## tetragonal LiCuF2 [P4/mmm, no. 123]
DFT (PBE) results
volume per atom: 11.1 Å^3/atom

## hexagonal indium monoselenide [P6_3/mmc, no. 194]
DFT (PBEsol) results
cell parameter a: 3.962 Å
c-axis lattice parameter: 7.208 Å
ρ_calc: 6.569 g/cm³
mean nearest-neighbour (NN) spacing: 2.912 Å
observed: InSe (phase not stated): density = 5.56 g/cm³

## tetragonal Bi2NiAlO6 [P4/mmm, no. 123]
SevenNet-l3i5 (machine-learned potential) results
volume per atom: 11.0 Å^3/atom

## orthorhombic Co3Ni3Cd2N2 [Pmmm, no. 47], +3% uniaxial strain along [100]
DFT (PBEsol) results
volume per atom: 11.0 Å^3/atom

## HfSeTe [P-6m2]
revPBE results
electronic density of states near the Fermi level (within about 0.2 eV): 0.319 states/eV per atom

## Cu2InAlO4 [P312]
DFT (PBE) results
formation energy from the elements: -1.52 eV atom⁻¹

## Al4P2AsSb [Cm], on the lattice of Ga4P2AsSb
DFT (r2SCAN) results
K_0: 79 GPa

## SrTiO3 [R3m]
GW (G0W0@PBE) results
calculated E_g^dir: 3.855 eV
observed: SrTiO3 (cubic perovskite, Pm-3m): smallest direct gap = 3.77 eV (single crystal, 300 K, spectroscopic ellipsometry)